Computed values

formula & symmetry & case & lab value & theory & remark & result \\
\hline
Nb₂VAu₂ & I4/mmm, tetragonal & - & - & rMGGAC & - & DOS near EF (about ±0.4 eV) 0.709 states/eV per atom \\
RbMgCrBr₆ & - & thin (112̄0)-oriented layer, thickness ≈ 10 Å, I substituted for the outermost Br & - & HSE06 & - & max. atomic spin moment ms 3.031 μ_B \\
SrZrPI & R3m, rhombohedral & (112̄0) facet, 6.1 Å thick layer & - & PBEsol & - & DOS near EF (about ±0.2 eV) 0.671 states/eV per atom \\
RuPt₂Ni₂Al₅ & P4mm, tetragonal & (110) facet, 4.2 Å thick layer & - & PBEsol+DMFT & - & theoretical bandgap 0.0 eV \\
MgBeCd2Te4 & Cm & (010) surface, 8.8 Å film & - & PBEsol & - & ionization energy 5.5 eV \\
MnAg₃S₄ & I4̄2m, tetragonal & - & - & SevenNet-0 (machine-learned potential) & - & formation energy per atom -0.1 eV atom⁻¹ \\
Ti₃Nb₂Cr₂ & C2/m, monoclinic & - & - & PBEsol & - & DOS near EF (about ±0.4 eV) 1.297 states/eV per atom \\
IrPtCo₆Ni₂ & Pm, monoclinic & - & - & HSE06 & - & DOS near EF (about ±0.4 eV) 0.273 states/eV per atom; spin polarization near EF -14.79 %; max. atomic spin moment ms 2.208 μ_B \\
InSiTe3 & - & Ga substituting for In in a sheet, 1 in 6 & - & HSE06 & - & electron affinity 4.4 eV \\
La₂O₃ & R3̄c, rhombohedral & - & La2O3 (P-3m1): band gap = 5.5 eV & PBEsol+D3(BJ) & - & theoretical largest spacing between adjacent energy levels near the Fermi level 3.740 eV; theoretical HOMO-LUMO energy gap ΔEHL 3.740 eV \\
GaAl₃PSb₃ & R3m, rhombohedral & - & - & PBEsol & without LO-TO splitting & highest phonon wavenumber at q = 0 (without LO–TO splitting) 418 cm-1 \\
LiFeO₃ & P1, triclinic & iron-site ruthenium (Ru_Fe) (site 2 of 2), 1 out of 6 & - & vdW-DF-cx & not the ground state; doubtful: it includes the strain energy of another functional's geometry & substitutional energy 0.6 eV \\
MoPt3Cu2 & P4/mmm & (101) surface, 10.7 Å film & - & PET-MAD-S 1.6 (machine-learned potential) & doubtful: the cell, or its vacuum, may be too small for this result & specific surface energy 2.3 J/m2 \\
LaPt₄Ni & P3̄1m, trigonal & neutral platinum monovacancy (V_Pt) (8-fold site), supercell size: 36 atoms, reference: pure elements & - & r²SCAN & - & E_f 2.2 eV \\
HfPo & P63/mmc & - & volume = 23.95 Å³/atom (diffraction) & PBEsol & - & mean atomic volume 25 Å³ per atom \\
La₅CoSn & P4/mmm, tetragonal & cobalt-site nickel (Ni_Co), 1 out of 4 & - & BEEF-vdW & doubtful: it includes the strain energy of another functional's geometry & substitutional energy -0.4 eV \\
Ga₃Al₃P₄As₂ & Cm, monoclinic & neutral gallium monovacancy (V_Ga) (site 3 of 3), supercell size: 36 atoms, reference: pure elements & - & HSE06 & doubtful: it includes the strain energy of another functional's geometry & E_f 4.8 eV \\
TiNi₃Al₄ & I4/mmm, tetragonal & (100) facet, 9.7 Å thick layer & - & HSEsol & - & DOS near EF (about ±0.2 eV) 0.337 states/eV per atom; spin polarization near EF -10.90 %; max. atomic spin moment ms 1.508 μ_B \\
perovskite CuSeO₃ & Pnma, orthorhombic & selenium-site tellurium (Te_Se), 12.5% Te doping & - & HSE12 & - & theoretical HOMO-LUMO energy gap ΔEHL 3.800 eV; total spin magnetic moment of the cell 8 μ_B; max. atomic spin moment ms 0.783 μ_B \\
NbSn₃S₈ & P2/m, monoclinic & 2D sheet, 1 ML & - & r²SCAN & - & vacuum work function 5.8 eV \\
BaMg₂Ga₆ & Immm, orthorhombic & - & - & PBEsol & - & formation energy per atom -0.3 eV atom⁻¹ \\
Ag2Cu & P-3m1 & neutral Ag-on-Cu antisite (12-fold site), 36-atom cell & - & HSE06 & - & DOS near EF (about ±0.4 eV) 0.227 states/eV per atom \\
hcp Ag & P63/mmc & Sb substituting for Ag, 3.12% Sb & - & PBEsol & - & DOS near EF (about ±0.4 eV) 0.283 states/eV per atom \\
HfVO4 & Pmc21 & - & - & PBEsol & - & DOS near EF (about ±0.4 eV) 0.222 states/eV per atom; spin polarization near EF 80.89 %; max. atomic spin moment ms 0.989 μ_B \\